Computed values

α-tin monosulfide (Pnma); MACE-MPA-0 (a learned potential that was trained on PBE), at its own relaxed structure and not DFT's; volume: 26.1 Å³ per atom [experiment: volume = 24.19 Å³/atom (diffraction)]
cubic scandium oxide (Ia$\bar{3}$); vdW-DF2; energy of formation: -3.91 eV per atom [experiment: formation enthalpy = -3.9523 eV/atom (298 K)]
α-PtTi; LDA; volume: 14.8 Å³ per atom [experiment: PtTi (Pm-3m): volume = 16.26 Å³/atom (diffraction)]
cubic Laves phase Fe$_{2}$Gd; LAK; energy of formation: 0.04 eV per atom [experiment: formation enthalpy = -0.1202 eV/atom (298 K, solution calorimetry in molten Al)]
D022 niobium trialuminide; LDA; lattice constant a: 3.793 Å; lattice constant c: 8.509 Å [experiment: a = 3.832, c = 8.597 Å (D0_22, polycrystal, about 0.9 at.% Ni dissolved, X-ray diffraction)]
C15 ZrV2 (Fd-3m); optB88-vdW; volume: 16.4 Å³ per atom [experiment: volume = 17.15 Å³/atom (diffraction)]
A15 Cr$_{3}$Ga (Pm$\bar{3}$n); B3LYP; spin moment of Cr: 3.40 μB
lacunar spinel GaMo$_{4}$S$_{8}$ (F$\bar{4}$3m); MS2; spin moment of Mo: 0.18 μB
cyanospinel potassium tetracyanocadmate; vdW-DF3-opt2; lattice constant a: 12.773 Å [experiment: a = 12.87 Å (H1_1 (spinel type), diffraction)]
triclinic thallium antimony sulfide; r²SCAN+D4; energy of formation: -0.43 eV per atom
scheelite-type calcium tungstate; LDA; energy of formation: -2.96 eV per atom [experiment: formation enthalpy = -1645.2 kJ/mol, or -2.8419 eV/atom (scheelite, 298.15 K)]
indium phosphide; r²SCAN+D4; longitudinal speed of sound: 4.95 km/s; transverse speed of sound: 2.69 km/s; Debye temperature: 301 K [experiment: longitudinal speed of sound = 5.13 km/s (zincblende, 300 K), transverse speed of sound = 3.1 km/s (zincblende, 300 K), Debye temperature = 420 K (zincblende, 273 K, calorimetric)]
B2 AuEr; revPBE+D3; lattice constant a: 3.510 Å [experiment: a = 3.535 Å (diffraction)]
cubic barium titanate; BLYP; volume: 13.4 Å³ per atom [experiment: volume = 12.86 Å³/atom (diffraction)]
cubic barium stannate, r²SCAN-relaxed geometry; G0W0 from r²SCAN; computed least direct gap: 3.43 eV [experiment: smallest direct gap = 3.57 eV (cubic perovskite, single crystal, 300 K, STEM-EELS)]
NaCl-type uranium nitride; revTPSS; volume: 14.1 Å³ per atom [experiment: volume = 14.56 Å³/atom (diffraction)]
sillenite-type Bi$_{12}$O$_{20}$Ti; optB86b-vdW; lattice constant a: 10.189 Å [experiment: a = 10.176 Å (γ, bcc sillenite)]
B2 IrZr; r²SCANh; net moment: 0.22 μB per atom
gallium arsenide, r²SCAN-relaxed geometry; QSGW; computed band gap: 1.74 eV [experiment: band gap = 1.43 eV (bulk)]
chalcopyrite ZnSiP2 (I-42d), on the r2SCAN structure; r²SCAN with independent particles and G0W0's gap, at 589 nm; refractive index: 3.22; birefringence: 0.0229 [experiment: refractive index = 3.31 (at 600 nm, in the basal plane, 300 K), size of the birefringence = 0.007 (at 2066 nm, 300 K)]
WOCl4 (I4); HSE06+D3 (remark: D3 may have made this false); lattice constant a: 8.411 Å; lattice constant c: 3.920 Å [experiment: a = 8.48, c = 3.99 Å]
millerite (nickel(II) sulfide) (R3m); PBE+D3 (remark: D3 may have made this false); spin moment of Ni: 0.00 μB [experiment: NiS (NiAs type, P63/mmc): ordered moment = 1.7 μB (for Ni, low-temperature phase, approximate)]
wurtzite AlN (P63mc); PBEsol (remark: the highest of several in any direction); LO phonon at Γ: 895 cm⁻¹ [experiment: zone-centre LO phonon = 890 cm⁻¹ (hexagonal, single crystal, A1, infrared spectroscopy)]
WOF4 (P-1); PBE0 (remark: it relaxed far from the starting structure); volume: 19.4 Å³ per atom [experiment: WOF4 (C2/m): volume = 14.86 Å³/atom (diffraction)]